First-principles data

cubic GeTiO₃ by PBE (remark: doubtful) → conduction-band effective mass 0.28 mₑ
Co₈Au₂Zn₃ (space group I-43m, cubic) by PBE → theoretical Eg sampled on the k-grid (possibly larger than the full-zone gap, set to 0 when less than 0.1 eV) 0.00 eV
Bi₂Te₂S (space group R-3m, rhombohedral), biaxially strained by +1.2% in the (0001) plane by PBEsol+D3(BJ) → frequency of the lowest Γ-point optical mode (negative values denote imaginary frequencies) 46.01 1/cm
rutile germanium dioxide by r2SCAN → volume 9 A^3/atom [measured: volume 9.26 Å³/atom (diffraction)]
PbTi₂NbO₆ (space group R32, rhombohedral) by PBE → electronic density of states near the Fermi level (within about 0.2 eV) 0.516 states/eV per atom, spin polarization near the Fermi level 28.27 %, largest on-site spin moment 0.262 μB
HfTiSO (space group P3m1, trigonal), using the HfZrSO cell parameters by PBEsol → mean nearest-neighbor separation 2.403 Å, average of the 6 shortest interatomic distances from the Ti site 2.421 Å
cubic strontium stannate (space group Pm-3m, cubic) by WC → conduction-band effective mass 0.16 mₑ
MgMn₃F₈ (space group Immm, orthorhombic) by MACE-MPA-0 (machine-learned potential) → B0 84 GPa
TaSe2, sheet by PBE → electronic density of states near the Fermi level (within about 0.2 eV) 0.796 states/eV per atom
Mn₂TiMoO₇ (space group Cm, monoclinic) by r2SCANh → magnetic moment 0.9 μB per atom
CsTiOSe (space group Pmm2, orthorhombic) by LDA → magnetic moment 0.2 μB per atom
indium nitride (InN) (space group P-6m2, hexagonal) by TPSS → volume 13 A^3/atom [measured: InN (P63mc): volume 15.39 Å³/atom (diffraction)]
KLiTa2O6 (space group Pmm2) by MACE-MPA-0 (machine-learned potential) → frequency of the lowest Γ-point optical mode (negative values denote imaginary frequencies) 71.63 1/cm
Al₅InN₆ (space group P-3m1, trigonal), +3.6% [1-100]/[0001] shear strain by PBE+D3 → theoretical lowest direct bandgap 3.457 eV
LuAgV4O12 (space group P-1), +1% biaxial strain in the (001) plane by PBEsol → a-axis lattice constant 5.620 Å, cell length b 7.167 Å, unit cell dimension c 7.126 Å, crystallographic density Dx 4.225 g/cm³, mean nearest-neighbor separation 1.762 Å, smallest first-neighbour distance of oxygen 1.617 Å
V2AlC MAX phase (space group P63/mmc), -2% biaxial strain in the (0001) plane by PBE → volume 12 A^3/atom
ordered AlSe₀.₇₅S₀.₂₅ (space group P3m1, trigonal) by PBEsol → theoretical band-gap energy 1.1 eV
γ-P3N5 (space group Imm2), -1.2% biaxial strain in the (001) plane by LDA → frequency of the lowest Γ-point optical mode (negative values denote imaginary frequencies) 267.6 1/cm, direction-averaged optical dielectric constant 5.305, zero-frequency electronic refractive index (directional average) 2.303
NaLuTi₂O₆ (space group Amm2, orthorhombic) by PBEsol+U → conduction-band effective mass 1.41 mₑ
Pb₂ZrRuO₆ (space group Pmm2, orthorhombic) by PBE → electronic density of states near the Fermi level (within about 0.2 eV) 0.274 states/eV per atom, spin polarization near the Fermi level -79.66 %, largest on-site spin moment 1.373 μB
ordered Hf₀.₃₇₅Zr₀.₆₂₅N (space group P-6m2, hexagonal), P-6m2-ordered, unlike-pair fraction 38% by MACE-MPA-0 (machine-learned potential) → B0 244 GPa
ordered Mg₀.₅Cd₀.₅SnO₃ (space group R3, rhombohedral), uniaxial ε_[0001] = +4.5%, ε⊥ = 0 by PBE → conduction-band effective mass 0.21 mₑ
MnZn₄ (space group Im-3m, cubic) by PW91 (remark: not the ground state; doubtful) → electronic density of states near the Fermi level (within about 0.4 eV) 0.753 states/eV per atom
In2AlGaO6 (space group Cm), +1.5% biaxial strain in the (100) plane by PET-OMat-S (machine-learned potential) → volume 12 A^3/atom
GaB₄P₅ (space group Cm, monoclinic), biaxially strained by +1.2% in the (001) plane by PBEsol → conduction-band effective mass 0.30 mₑ
WMoGeSi3 (space group Pm), +2% biaxial strain in the (001) plane by PET-MAD-S 1.6 (machine-learned potential) → volume 14 A^3/atom
bismuth oxytelluride (Bi₂O₂Te) (space group R3m, rhombohedral) by r2SCAN+rVV10 → theoretical lowest direct bandgap 0.633 eV
Hf2ZrSiO8 (space group I-4m2), -1.5% biaxial strain in the (001) plane by rev-vdW-DF2 → theoretical lowest direct bandgap 4.184 eV
AgCrTiS₄ (space group P2/m, monoclinic), using the AgCrHfS₄ cell parameters by PBEsol → magnetic moment 0.4 μB per atom
Ba3ZnP2Te (space group P4/mmm) by revTPSS (remark: doubtful: the gap is so narrow that the bands may be inverted) → conduction-band effective mass 0.34 mₑ
CrB-type CaSi (space group Cmcm), at 4 GPa by PBEsol → longest Si–neighbour distance in the first coordination sphere 2.396 Å, volume change -6.032 %
Sc₅In₂N₇ (space group I4/mmm, tetragonal), +0.75% strain applied along the [001] axis by PBE → average strain perpendicular to the loading direction -0.186 %